DFT results

When Na2Sn2O5 (C2/m) is calculated with MACE-MPA-0 (machine-learned potential), the V/N is 16.9 Å³/atom. We ran CHGNet 0.3.0+D3(BJ) (machine-learned potential) on GaSF (R3m, rhombohedral) (pressure: 8 GPa) and found that its V/N is 16.8 Å³/atom. We ran GGA-PBEsol on Zr2TiNb6 (Fmmm) (remark: doubtful: it relaxed to a cell whose proportions differ from the given one's by over 8%) and found that its V/N is 18.4 Å³/atom. When PtScP (F-43m, cubic) is calculated with sX-LDA, the V/N is 17.5 Å³/atom. When Pd2LaBaP2 (C2/m, monoclinic) is calculated with HSE, the V/N is 22.6 Å³/atom. When RbKMgH4 (I4mm) (at 15 GPa) is calculated with GGA-PBEsol, the V/N is 11.6 Å³/atom. We ran rVV10 on selenium(IV) oxide (P2_12_12_1, orthorhombic) and found that its V/N is 14.9 Å³/atom. Experiment gives SeO2 (P42/mbc) a volume of 14.75 Å³/atom (286 K, diffraction). We ran BLYP on Sn3ZrS8 (R-3m, rhombohedral) and found that its V/N is 26.9 Å³/atom. We ran GGA-PBEsol on InAlN2 (R-3m) (-0.8% biaxial strain in the (11-20) plane) and found that its V/N is 10.3 Å³/atom. We ran HSE on chalcopyrite silver gallium telluride and found that its V/N is 30.8 Å³/atom. As measured, it has a volume of 29.51 Å³/atom (diffraction). We ran r²SCAN on PbMnRb2S4 (I-42m, tetragonal) (remark: not the ground state) and found that its V/N is 27.5 Å³/atom. When Mg2Zn2S3Te (Amm2) (-3.6% uniaxial strain along [010]) is calculated with MACE-MPA-0 (machine-learned potential), the V/N is 23.7 Å³/atom. When InB3P2Sb2 (P-4m2, tetragonal) is calculated with AM05, the V/N is 17.8 Å³/atom. When Cd8PtCu3 (Pm-3m, cubic) is calculated with HISS, the V/N is 20.9 Å³/atom. When Bi2Sr3Se6 (R-3m, rhombohedral) is calculated with rVV10, the V/N is 30.6 Å³/atom. We ran HSE on Pb3Sn (P-4m2, tetragonal) and found that its V/N is 40.1 Å³/atom. When Fe2Co2NiPt3 (Fmmm) is calculated with GGA-PBEsol, the V/N is 12.6 Å³/atom. When RbLiTeCl6 (P312) is calculated with GGA-PBEsol, the V/N is 30.5 Å³/atom. We ran MACE-MPA-0 (machine-learned potential) on Au3CuAg4Sb4 (I-42m, tetragonal) and found that its V/N is 21.6 Å³/atom. We ran HISS+SOC on NbTaLi2Se6 (R3, rhombohedral) and found that its V/N is 21.9 Å³/atom. We ran AM05 on Al7Cu2 (P-31m, trigonal) and found that its V/N is 14.9 Å³/atom. We ran r²SCAN-L on Sr2Ir2GaSi (P4mm) and found that its V/N is 23.2 Å³/atom. When CaTi2N3 (Immm) is calculated with TM, the V/N is 11.9 Å³/atom. When CdLa2O2 (I4/mmm, tetragonal) is calculated with vdW-DF-cx, the V/N is 22.1 Å³/atom. We ran optB88-vdW on AuAgGe2Se2S4 (Cm, monoclinic) and found that its V/N is 24.1 Å³/atom. We ran SevenNet-0+D3(BJ) (machine-learned potential) on CaMgSn2O6 (Imm2) and found that its V/N is 12.1 Å³/atom. We ran r²SCAN on AlGa2ScN4 (P-42m, tetragonal) ((100) in-plane biaxial strain of -0.8%) and found that its V/N is 11.8 Å³/atom. We ran r²SCAN on Au3PS4 (I-42m, tetragonal) and found that its V/N is 21.0 Å³/atom. We ran HSE06+D3(BJ) on MoNbS3Se (P3m1, trigonal) and found that its V/N is 17.9 Å³/atom. We ran r²SCAN on Sn2NaRbCl6 (R3, rhombohedral) and found that its V/N is 32.6 Å³/atom. We ran HSE on Pd2Ta5 (I4/mmm, tetragonal) ((001) in-plane biaxial strain of +2.4%) and found that its V/N is 17.4 Å³/atom. We ran HSE on ZrGaAl2 (I4/mmm) (at 10 GPa) and found that its V/N is 16.2 Å³/atom.